We ran r²SCAN on BaRuRhP$_2$ (space group #119) and found that its cell volume per atom is 19.9 Å³/atom. When SrAuAl (space group #62) is calculated with PBEsol, the cell volume per atom is 23.0 Å³/atom. When Li$_2$RhAl (space group #216) is calculated with SCAN+rVV10, the cell volume per atom is 12.9 Å³/atom. In experiments on it, the volume is 13.57 Å³/atom (diffraction). When RbAlO$_2$ (space group #122) is calculated with r2SCAN+D3(BJ)-ATM, the cell volume per atom is 15.3 Å³/atom. Measurements on RbAlO2 (Fd-3m) find a volume of 15.47 Å³/atom (diffraction).